DFT results

When MgScAlO₄ [R3m, No. 160] is calculated with DFT (r2SCAN), the compression modulus is 180 GPa. Experiment gives MgScAlO4 (rhombohedral YbFe2O4-type layered, R-3m) a bulk modulus of 143 GPa (300 K, high-pressure synchrotron powder XRD).
We ran DFT (r2SCAN) on chalcopyrite NaPN₂ [I4̄2d, No. 122] and found that its compression modulus is 143 GPa.
When IrGa₂ [Fm3̄m, No. 225] is calculated with DFT (r2SCAN), the compression modulus is 153 GPa.
We ran DFT (r2SCAN) on CuGaAl [R-3m] and found that its compression modulus is 101 GPa.